Calculated properties

We ran r2SCAN meta-GGA on Pd2Tl3 (P-3m1) (under biaxial strain of -2.4% in the (10-10) plane) (remark: without LO-TO splitting) and found that its highest phonon wavenumber at q = 0 (without LO–TO splitting) is 167 1/cm.
We ran AM05 on TaNb2Cr2Mo (Cmmm) (+2.4% biaxial strain in the (010) plane, other dimensions held) and found that its near-Fermi-level density of states (DOS, window half-width ≈ 0.2 eV) is 0.863 states/eV per atom.
We ran PBEsol+SOC on TiAu2Cu (P4mm) and found that its near-Fermi-level density of states (DOS, window half-width ≈ 0.2 eV) is 0.798 states/eV per atom, its largest on-site spin moment is 0.471 μB and its magnitude of the largest atomic orbital magnetic moment is 0.012 μB.
When L12 NbCo3 is calculated with MS2, the near-Fermi-level density of states (DOS, window half-width ≈ 0.2 eV) is 0.637 states/eV per atom and the avg. Fermi velocity vF is 3.105 10⁵ m/s.
When SbNO (Cc) is calculated with N12, the atomic volume is 21 Å^3/atom.
When Na2CuSbS4 (I-42m) is calculated with DFT (PBEsol), the atomic volume is 24 Å^3/atom.
We ran DFT (PBEsol) on LaIr2Al2B (P4/mmm) and found that its single-crystal elastic constant C33 is 231.3 GPa, its single-crystal elastic constant C44 is 80.49 GPa, its Drude ħω_p (rms average over x, y and z) is 3.562 eV, its ωp (basal plane) is 3.713 eV, its unscreened plasma frequency along c is 3.238 eV and its orientationally averaged ρλ figure of merit is 17.02 10⁻¹⁶ Ω m².
Measurements on Se (P3121) find a = 4.368, c = 4.958 Å (trigonal chain structure, x-ray diffraction). We ran r2SCAN+D3(BJ) on trigonal Se (remark: doubtful: two programs disagree under rev-vdW-DF2) and found that its lattice parameter along the a axis is 4.317 Å.
We ran PBEsol+DMFT on SrTiO3 (R-3) (under biaxial strain of -1.5% in the (10-10) plane) and found that its max. long-lived d moment (PM state) is 0.000 μB and its maximum short-time (τ = 0) d-shell moment is 1.167 μB.
When BeZn3S4 (I-42m) is calculated with HLE17, the average electron effective mass is 0.28 mₑ.
When Pb2CGe (P3m1) is calculated with DFT (PBEsol), the atomic volume is 25 Å^3/atom.
We ran HSE06 hybrid DFT on C15 TiCo2 (+3% biaxial strain parallel to (110), zero out-of-plane strain) and found that its calculated band gap Eg is 0.0 eV.
We ran r2SCAN+SOC on MgLaCuZn (Imm2) and found that its calculated band gap Eg is 0.0 eV.
When Ba2SrPbS4 (P2/m) is calculated with r2SCAN meta-GGA, the E_form is -2.0 eV per atom.
When BaCd2O3 (Immm) is calculated with r2SCAN meta-GGA, the atomic volume is 16 Å^3/atom.
When TiCu2Al (Fm-3m) (under biaxial strain of +1.6% in the (001) plane) is calculated with PET-OMat-S (machine-learned potential), the lowest optical phonon frequency at Γ (imaginary shown as negative) is 137.3 1/cm.